First-principles data

## rhombohedral caesium germanium bromide (#160), at the r2SCAN+rVV10 geometry
G0W0@HSE06 results
calculated minimum direct band gap: 2.36 eV

## akimotoite (magnesium metasilicate) (#148)
rev-vdW-DF2 results
calculated minimum direct band gap: 6.12 eV
experiment: MgSiO3 (enstatite, Pbca): band gap 8.8 eV (300 K, normal-incidence specular reflectance)

## BaAg2SnS4 (#23)
HSE06, corrected for spin-orbit coupling results
calculated minimum direct band gap: 2.10 eV

## fluorite uranium(IV) oxide, after r2SCAN+U structural relaxation
PBE0 results
calculated minimum direct band gap: 3.28 eV
experiment: band gap 2.3 eV

## Ag2In2GeSe6 (#9)
BEEF-vdW results
calculated minimum direct band gap: 0.51 eV
experiment: band gap 1.62 eV (100 K, optical absorption edge)

## gallium(III) antimonide (GaSb), at the r2SCAN+rVV10 geometry
LAK results
calculated minimum direct band gap: 0.76 eV
experiment: band gap 0.7 eV (zincblende, 300 K)

## CuNb3O8 (#14)
vdW-DF3-opt2 results
calculated minimum direct band gap: 0.88 eV
experiment: smallest direct gap 1.45 eV (powder, optical absorption edge)

## α-FeP4 (P21/c), on the r2SCAN structure
DD-RSH-CAM results
calculated minimum direct band gap: 1.82 eV
experiment: band gap 0.32 eV (monoclinic, 300 K, thermal gap, twice the resistivity activation energy, resistivity vs temperature)

## tetragonal lead titanium oxide, structure relaxed at the r²SCAN level
mBJ results
calculated minimum direct band gap: 3.26 eV

## zinc(II) bromide (ZnBr2) (#142)
LAK results
calculated minimum direct band gap: 3.87 eV

## gallium mononitride (GaN), structure relaxed at the r²SCAN level
HSE06 with spin-orbit coupling results
calculated minimum direct band gap: 3.19 eV
experiment: band gap 3.5 eV (hexagonal, 0 K)

## magnesium dibromide (MgBr2) (#164)
r²SCAN0 results
calculated minimum direct band gap: 6.90 eV
experiment: band gap 8.2 eV

## dilithium tetraborate (Li2B4O7) (#110)
LAK results
calculated minimum direct band gap: 6.49 eV
experiment: optical gap 7.3 eV (absorption edge)

## LaRhO3 (Pnma), on the r2SCAN structure
CAM-B3LYP results
calculated minimum direct band gap: 5.41 eV
experiment: band gap 1.6 eV (perovskite, approximate value)

## M'-yttrium orthotantalate (#13), structure relaxed at the r²SCAN level
G0W0@r²SCAN results
calculated minimum direct band gap: 6.76 eV
experiment: YTaO4 (C2/c): band gap 5.0 eV (transmittance)

## orthorhombic indium orthovanadate
HSE06 results
calculated minimum direct band gap: 4.83 eV

## olivine lithium ferrophosphate
optB86b-vdW results
calculated minimum direct band gap: 0.42 eV

## indium monoantimonide (InSb), at the r2SCAN+rVV10 geometry
QSGW with the vertex results
calculated minimum direct band gap: 0.30 eV
experiment: band gap 0.18 eV (zincblende, 298 K)

## Zn3In2S6 (#156), at the r2SCAN+rVV10 geometry
r²SCAN0 results
calculated minimum direct band gap: 1.57 eV
experiment: band gap 2.8 eV (optical absorption)

## Na2MnGe2Se6 (#140)
r²SCAN results
calculated minimum direct band gap: 1.73 eV

## trilithium nitride (Li3N) (#191), structure relaxed at the r²SCAN level
G0W0@HSE06 results
calculated minimum direct band gap: 2.89 eV

## rock-salt potassium iodide
HSE06 results
calculated minimum direct band gap: 4.88 eV
experiment: band gap 6.2 eV (rocksalt)

## chalcopyrite copper iron disulfide
r²SCAN results
calculated minimum direct band gap: 0.71 eV
experiment: CuFeS2 (I-42d): smallest direct gap 0.76 eV (film, spectroscopic ellipsometry)

## hexagonal perovskite Ba5Ta4O15
rVV10 results
calculated minimum direct band gap: 3.05 eV

## Ba2YInSe5 (#36), at the r2SCAN+rVV10 geometry
r²SCANh results
calculated minimum direct band gap: 2.13 eV
experiment: band gap 2.31 eV (powder, diffuse reflectance)

## RbCu2VS4 (#40), structure relaxed at the r²SCAN level
LC-ωPBE results
calculated minimum direct band gap: 6.98 eV
experiment: band gap 1.45 eV (optical measurement)

## rubidium tetrachloroaurate(III) (RbAuCl4) (#15)
revTPSS results
calculated minimum direct band gap: 2.20 eV

## CsCuZrS3 (#63), structure relaxed at the r²SCAN level
an optimally tuned hybrid with spin-orbit coupling results
calculated minimum direct band gap: 1.85 eV
experiment: band gap 1.42 eV (diffuse reflectance)

## olivine cadmium orthogermanate, structure relaxed at the r²SCAN level
evGW0 results
calculated minimum direct band gap: 3.50 eV

## cubic silicon diphosphate (#205)
optB88-vdW results
calculated minimum direct band gap: 5.62 eV

## triclinic cupric tungstate, structure relaxed at the r²SCAN level
G0W0@HSE06 results
calculated minimum direct band gap: 4.27 eV

## zinc-blende boron antimonide, structure relaxed at the r²SCAN level
HSE06 with spin-orbit coupling results
calculated minimum direct band gap: 3.14 eV